Calculated properties

CaO2 (No. 63), -3% equibiaxial strain in (001) by HSE06 -> lattice parameter along the a axis 4.469 Å, b-axis lattice constant 7.887 Å, cell length c 4.651 Å, D_calc 2.921 g cm⁻³, mean nearest-neighbour distance 1.748 Å, d_min(Ca–first shell) 2.297 Å; vs lab value: unstrained CaO2 (I4/mmm): density 3.23 g/cm³
MgLaAg2Zn2 (No. 164) by r2SCAN -> lattice parameter along the a axis 4.533 Å, cell length c 7.054 Å, D_calc 6.744 g cm⁻³, mean nearest-neighbour distance 2.791 Å
PtS (No. 84), -1.5% equibiaxial strain in (001) by HSE06 -> lattice parameter along the a axis 6.335 Å, cell length c 6.682 Å, D_calc 11.25 g cm⁻³, mean nearest-neighbour distance 2.310 Å, d_min(S–first shell) 2.300 Å, maximum first-shell bond length around sulfur 2.336 Å; vs lab value: unstrained PtS (cooperite, P42/mmc): density 10.254 g/cm³ (X-ray)
NbPd2 (No. 71), -1% equibiaxial strain in (100) by r2SCAN -> lattice parameter along the a axis 2.858 Å, b-axis lattice constant 3.889 Å, cell length c 8.330 Å, D_calc 10.96 g cm⁻³, mean nearest-neighbour distance 2.775 Å, d_min(Nb–first shell) 2.778 Å
RuCo3Al4 (No. 123) by r2SCAN -> lattice parameter along the a axis 2.872 Å, cell length c 11.46 Å, D_calc 6.777 g cm⁻³, mean nearest-neighbour distance 2.474 Å
Mg2PbSiPAs3 (P1) by r2SCAN -> lattice parameter along the a axis 5.950 Å, b-axis lattice constant 5.988 Å, cell length c 7.088 Å, D_calc 4.391 g cm⁻³, mean nearest-neighbour distance 2.416 Å, average distance from Mg to its 4 nearest neighbors 2.605 Å
ScBiS2 (No. 15) by r2SCAN -> lattice parameter along the a axis 16.94 Å, b-axis lattice constant 3.685 Å, cell length c 6.394 Å, D_calc 5.334 g cm⁻³, mean nearest-neighbour distance 2.611 Å, β (conventional cell) 97.19 deg
CdHgZn5Te7 (R3m) by r2SCAN -> lattice parameter along the a axis 4.407 Å, cell length c 75.99 Å, D_calc 5.975 g cm⁻³, mean nearest-neighbour distance 2.671 Å
ordered Ba0.5Ca0.5InAlTe4 (No. 89) by r2SCAN -> lattice parameter along the a axis 8.451 Å, cell length c 7.047 Å, D_calc 4.889 g cm⁻³, mean nearest-neighbour distance 2.796 Å, d_min(In–first shell) 2.817 Å, maximum first-shell bond length around indium 2.817 Å
Pt2CuAl (No. 123) by r2SCAN -> lattice parameter along the a axis 3.972 Å, cell length c 3.489 Å, D_calc 14.50 g cm⁻³, mean nearest-neighbour distance 2.643 Å, shortest distance between platinum and a neighbouring atom 2.643 Å
Sr2SnO4 (No. 11), pressurized to 4 GPa by r2SCAN -> lattice parameter along the a axis 6.040 Å, b-axis lattice constant 5.921 Å, cell length c 6.888 Å, D_calc 5.124 g cm⁻³, mean nearest-neighbour distance 2.077 Å, ⟨d⟩ from the Sn site to its 4 NNs 1.948 Å
rock-salt ZnO by HSE06 -> lattice parameter along the a axis 4.274 Å, D_calc 6.921 g cm⁻³, mean nearest-neighbour distance 2.137 Å, d_min(Zn–first shell) 2.137 Å, maximum first-shell bond length around zinc 2.137 Å; vs lab value: a = 4.275 Å (rocksalt, high-pressure phase, zero-pressure cell, X-ray diffraction), density 6.91 g/cm³ (rock salt)
MnCo2Pd (No. 99), pressurized to 6 GPa by r2SCAN -> lattice parameter along the a axis 2.742 Å, cell length c 6.587 Å, D_calc 9.360 g cm⁻³, mean nearest-neighbour distance 2.464 Å, d_min(Co–first shell) 2.347 Å, maximum first-shell bond length around cobalt 2.963 Å
KRhSe2 (No. 160), -1.5% equibiaxial strain in (0001) by HSE06 -> lattice parameter along the a axis 3.762 Å, cell length c 21.98 Å, D_calc 5.545 g cm⁻³, mean nearest-neighbour distance 2.685 Å, d_min(Se–first shell) 2.500 Å, maximum first-shell bond length around selenium 2.503 Å
SrAl4O7 (No. 15), ε_[010] = -2%, uniaxial by r2SCAN -> lattice parameter along the a axis 13.15 Å, b-axis lattice constant 8.849 Å, cell length c 5.567 Å, D_calc 3.283 g cm⁻³, mean nearest-neighbour distance 1.804 Å, d_min(Al–first shell) 1.715 Å; vs lab value: SrAl4O7 (C2/c): a = 13.039, b = 9.011, c = 5.536 Å (crystal structure refinement, on the paper's own axes); SrAl4O7 (β, orthorhombic, Cmme): density 4.84 g/cm³ (single crystal, X-ray density, phase prepared at high pressure)
BaCu2Al (No. 194) by r2SCAN -> lattice parameter along the a axis 4.306 Å, cell length c 11.44 Å, D_calc 5.269 g cm⁻³, mean nearest-neighbour distance 2.669 Å
WRu2Ga (P4/mmm) by r2SCAN -> lattice parameter along the a axis 2.985 Å, cell length c 6.312 Å, D_calc 13.46 g cm⁻³, mean nearest-neighbour distance 2.615 Å
Pd3Cu2Ge (No. 65) by r2SCAN -> lattice parameter along the a axis 4.033 Å, b-axis lattice constant 11.81 Å, cell length c 3.450 Å, D_calc 10.49 g cm⁻³, mean nearest-neighbour distance 2.595 Å, d_min(Ge–first shell) 2.579 Å
MgSe (No. 160), ε_[1-100] = +2%, uniaxial by r2SCAN -> lattice parameter along the a axis 4.271 Å, cell length c 30.59 Å, D_calc 3.240 g cm⁻³, mean nearest-neighbour distance 2.578 Å, d_min(Se–first shell) 2.577 Å, maximum first-shell bond length around selenium 2.591 Å; vs lab value: unstrained MgSe (phase not stated): density 4.21 g/cm³
ordered Cd0.25Hg0.5Zn0.25S (No. 8), ε_[100] = -1.5%, uniaxial by HSE06 -> lattice parameter along the a axis 13.39 Å, b-axis lattice constant 4.089 Å, cell length c 7.131 Å, D_calc 6.099 g cm⁻³, mean nearest-neighbour distance 2.447 Å, d_min(Cd–first shell) 2.518 Å
InAl2P3 (No. 44) by r2SCAN -> lattice parameter along the a axis 3.963 Å, b-axis lattice constant 11.89 Å, cell length c 5.613 Å, D_calc 3.286 g cm⁻³, mean nearest-neighbour distance 2.392 Å, d_min(Al–first shell) 2.361 Å
ZrNbN2 (No. 123) by r2SCAN -> lattice parameter along the a axis 3.180 Å, cell length c 4.503 Å, D_calc 7.738 g cm⁻³, mean nearest-neighbour distance 2.248 Å, d_min(N–first shell) 2.248 Å, maximum first-shell bond length around nitrogen 2.252 Å
Ga2Al2As3Sb (Fmm2) by r2SCAN -> lattice parameter along the a axis 8.199 Å, b-axis lattice constant 8.202 Å, cell length c 11.57 Å, D_calc 4.611 g cm⁻³, mean nearest-neighbour distance 2.482 Å, average distance from Al to its 4 nearest neighbors 2.509 Å
HfZr2Ru3 (No. 123) by r2SCAN -> lattice parameter along the a axis 3.247 Å, cell length c 9.758 Å, D_calc 10.72 g cm⁻³, mean nearest-neighbour distance 2.810 Å, average distance from Ru to its 8 nearest neighbors 2.814 Å
IrCu4Al5 (No. 83) by r2SCAN -> lattice parameter along the a axis 6.601 Å, cell length c 2.985 Å, D_calc 7.422 g cm⁻³, mean nearest-neighbour distance 2.549 Å
Ba2CuO3 (No. 71), ε_[001] = -0.5%, uniaxial by r2SCAN -> lattice parameter along the a axis 3.808 Å, b-axis lattice constant 4.122 Å, cell length c 12.99 Å, D_calc 6.292 g cm⁻³, mean nearest-neighbour distance 2.192 Å, d_min(Cu–first shell) 1.909 Å
Ga2AlAs3 (No. 156), +2.4% equibiaxial strain in (0001) by HSE06 -> lattice parameter along the a axis 4.105 Å, cell length c 19.62 Å, D_calc 4.538 g cm⁻³, mean nearest-neighbour distance 2.477 Å, d_min(Al–first shell) 2.476 Å, maximum first-shell bond length around aluminum 2.495 Å
SnSi2 (I-4m2), at 2 GPa by r2SCAN -> lattice parameter along the a axis 4.070 Å, cell length c 17.38 Å, D_calc 4.035 g cm⁻³, mean nearest-neighbour distance 2.471 Å, d_min(Si–first shell) 2.396 Å, maximum first-shell bond length around silicon 2.557 Å
PtPd2 (No. 63), ε_[001] = -1.5%, uniaxial by r2SCAN -> lattice parameter along the a axis 3.968 Å, b-axis lattice constant 11.83 Å, cell length c 3.829 Å, D_calc 15.07 g cm⁻³, mean nearest-neighbour distance 2.743 Å, d_min(Pt–first shell) 2.730 Å
Ba2Cu2Cd2S5 (No. 12) by HSE06 -> lattice parameter along the a axis 14.69 Å, b-axis lattice constant 4.121 Å, cell length c 9.283 Å, D_calc 5.079 g cm⁻³, mean nearest-neighbour distance 2.533 Å, β (conventional cell) 113.7 deg
Sr2Mg2SiGe (P4mm), -2.25% uniaxial strain along [110] by r2SCAN -> lattice parameter along the a axis 4.497 Å, cell length c 7.616 Å, D_calc 3.500 g cm⁻³, mean nearest-neighbour distance 2.954 Å, d_min(Sr–first shell) 3.274 Å, maximum first-shell bond length around strontium 3.440 Å
Tl2HfBr2I4 (No. 12) by HSE06 -> lattice parameter along the a axis 13.60 Å, b-axis lattice constant 8.206 Å, cell length c 8.154 Å, D_calc 5.692 g cm⁻³, mean nearest-neighbour distance 2.921 Å, β (conventional cell) 126.4 deg